First-principles data

SnTiS2Te2 (space group Imm2) / PET-MAD-S 1.6 (machine-learned potential) / Voigt–Reuss–Hill shear modulus: 13.85 GPa / polycrystalline Young's modulus (Hill): 36.36 GPa / highest zone-center phonon frequency of the computed cell: 338.3 1/cm / Poisson's ratio ν_H in the Hill approximation: 0.312 / polycrystalline longitudinal sound velocity: 3.172 km s⁻¹ / polycrystalline transverse sound velocity: 1.657 km s⁻¹
cubic TiFeNiAl (space group F-43m, #216), Vac_{Ti}[0], 32-atom supercell / DFT (r2SCAN) / average outward relaxation of the first-neighbor shell around the defect: -0.082 Å / maximum displacement of a host atom from its unrelaxed position: 0.210 Å
tetragonal MgZnGaAl₂ (space group I4mm, #107) / mBEEF / electronic density of states near the Fermi level (within about 0.4 eV): 0.225 states/eV per atom
tetragonal ordered ScAs₀.₅Sb₀.₅ (space group P4/mmm, #123), (110) surface plane, 8.4 Å thick film / HISS+SOC (remark: doubtful) / calculated bandgap: 0.32 eV
trigonal cobalt(II) antimonate (space group P-31m, #162) / DFT-PBEsol (remark: not the ground state; doubtful) / calculated widest band gap in the vicinity of the Fermi level: 0.279 eV [measured: CoSb2O6 (P42/mnm): optical gap = 1.82 eV (powder, UV-visible spectroscopy)]
CdO (space group P63/m), (0001) surface, 7.4 Å film / r²SCAN+D3(BJ) (remark: doubtful: it includes the strain energy of another functional's geometry) / surface energy σ: 0.82 J/m^2 [measured: CdO (Fm-3m): mean surface energy = 0.5 J/m² (rough surface enthalpy from heat of dissolution of powder, heat of solution calorimetry)]
monoclinic TiSi₄C₅ (space group Cm, #8), Al_{Si} (site 4 of 4), 1 in every 12 substituted / DFT-PBEsol / energy of substitution: 1.66 eV
monoclinic Ag₃BiTe₄ (space group C2/m, #12), Bi_{Ag}[0] (site 2 of 2), 24-atom supercell / DFT-PBEsol / electronic density of states near the Fermi level (within about 0.4 eV): 0.399 states/eV per atom
tetragonal Ta₆AuSb (space group P-4m2, #115) / SevenNet-l3i5 (machine-learned potential) / Voigt–Reuss–Hill shear modulus: 52.20 GPa / polycrystalline Young's modulus (Hill): 143.4 GPa / elastic modulus C11: 305.9 GPa / elastic modulus C12: 131.3 GPa / elastic modulus C13: 130.4 GPa / elastic modulus C33: 310.4 GPa
akimotoite (magnesium metasilicate) (space group R-3, #148) / r²SCAN0 / calculated widest band gap in the vicinity of the Fermi level: 9.773 eV / calculated energy of the lowest unoccupied state relative to the highest occupied state: 9.773 eV [measured: MgSiO3 (enstatite, Pbca): band gap = 8.8 eV (300 K, normal-incidence specular reflectance)]
tetragonal Ni(dca)2 (space group P4₂/mnm, #136), B_{C}, 1 in every 16 substituted / hybrid DFT (HSE06) / calculated widest band gap in the vicinity of the Fermi level: 2.308 eV / calculated energy of the lowest unoccupied state relative to the highest occupied state: 2.064 eV / net spin magnetisation per cell: 9 Bohr magnetons / maximum atom-resolved spin moment: 1.774 Bohr magnetons
hexagonal Ag₃ZnIn₃ (space group P6₃/mmc, #194), (0001) surface plane, 11.1 Å thick film / DFT (r2SCAN) / surface energy σ: 0.76 J/m^2
trigonal YPt₂Al₃ (space group P-3m1, #164), Zn_{Al}, 1 in every 27 substituted / DFT (r2SCAN) / energy of substitution: 0.52 eV
CaYAgAl (space group F-43m) / DFT-PBEsol / calculated bandgap: 0.00 eV
orthorhombic ordered MgSe₀.₁S₀.₁Te₀.₈ (space group C222, #21) / WC (remark: doubtful: it includes the strain energy of another functional's geometry) / formation energy: -0.92 eV atom⁻¹
tetragonal ordered Ba₀.₅Sr₀.₅Zn (space group P4/mmm, #123), Hᵢ[0], 32-atom supercell / hybrid DFT (HSE06) / electronic density of states near the Fermi level (within about 0.4 eV): 0.631 states/eV per atom
orthorhombic Ca₂PN₃ (space group Cmce, #64), (001) surface plane, 11.2 Å thick film / r²SCAN+D3(BJ) / surface energy σ: 1.53 J/m^2
trigonal ScTlGeBr₆ (space group P312, #149), (11-20) surface plane, 7.0 Å thick film / DFT (r2SCAN) / E_vac − E_VBM: 6.96 eV
monoclinic KGeF₂I (space group P2₁/m, #11) / SevenNet-0+D3(BJ) (machine-learned potential) (remark: doubtful: it relaxed to a cell whose proportions differ from the given one's by over 8%) / atomic volume: 26.4 Å3/atom
monoclinic ordered In₀.₃₇₅Ga₀.₃₇₅Al₀.₂₅P₀.₂₅As₀.₇₅ (space group C2, #5) / DFT-PBEsol / CBM effective mass: 0.05 m_0
tetragonal ordered Zr₂Ge₀.₅Si₀.₅ (space group P4/mcc, #124), (101) surface plane, 4.1 Å thick film / r²SCAN+SOC / electronic density of states near the Fermi level (within about 0.2 eV): 0.962 states/eV per atom
orthorhombic zinc silicon nitride, Sb_{Zn}, 1 in every 8 substituted / DFT (r2SCAN) / net spin magnetisation per cell: 1 Bohr magnetons / maximum atom-resolved spin moment: 0.188 Bohr magnetons
tetragonal Sc₃Ru₂Ir (space group P4/mmm, #123) / DFT-PBEsol / electronic density of states near the Fermi level (within about 0.2 eV): 0.601 states/eV per atom / Voigt–Reuss–Hill shear modulus: 70.62 GPa / polycrystalline Young's modulus (Hill): 185.9 GPa / elastic modulus C11: 284.1 GPa / elastic modulus C12: 110.4 GPa / elastic modulus C13: 112.3 GPa
Rb2ZrBr6 (space group I4/m), Ba substituting for Rb, 1 in 8 / CAM-B3LYP / calculated widest band gap in the vicinity of the Fermi level: 3.322 eV / calculated energy of the lowest unoccupied state relative to the highest occupied state: 2.895 eV / net spin magnetisation per cell: 1 Bohr magnetons / maximum atom-resolved spin moment: 0.178 Bohr magnetons
orthorhombic Sc₆IrAg₅ (space group Immm, #71), Pt_{Ag} (site 1 of 3), 1 in every 10 substituted / DFT (r2SCAN) / unit-cell parameter a: 4.776 Å / b-axis lattice constant: 6.717 Å / c lattice constant: 14.30 Å / mean distance between the dopant and its 14 nearest neighbours: 3.093 Å / ΔV_atom/V_atom: -0.982 %
monoclinic Y₆AuAg₅ (space group P2/m, #10) / hybrid DFT (HSE06) / electronic density of states near the Fermi level (within about 0.4 eV): 0.538 states/eV per atom
RbTlClBr (space group P4/mmm), neutral Br interstitial, 32-atom cell, from the pure elements / r²SCAN+rVV10 / formation enthalpy: 0.20 eV
tetragonal La₃AuGa₂ (space group P4/mmm, #123) / r²SCAN-L / electronic density of states near the Fermi level (within about 0.2 eV): 0.913 states/eV per atom
Ti3Ge (space group Cmcm), (010) surface, 9.1 Å film / DFT (r2SCAN) / mean nearest-neighbor separation: 2.636 Å / z_max − z_min of the slab's atomic positions: 7.760 Å / smallest interatomic separation: 2.583 Å
WB2 (space group R-3m), neutral B interstitial, 36-atom cell, B-rich / hybrid DFT (HSE06) (remark: doubtful: it includes the strain energy of another functional's geometry) / formation enthalpy: 1.71 eV
tetragonal ordered BeSe₀.₅Te₀.₅ (space group I-42d, #122) / DFT (r2SCAN) / calculated widest band gap in the vicinity of the Fermi level: 2.624 eV / calculated energy of the lowest unoccupied state relative to the highest occupied state: 2.624 eV
rhombohedral Y₅Hf₃N₈ (space group R-3m, #166), Hfᵢ[0], 32-atom cell, chemical potentials of the pure elements / PET-MAD-S 1.6 (machine-learned potential) / formation enthalpy: 11.77 eV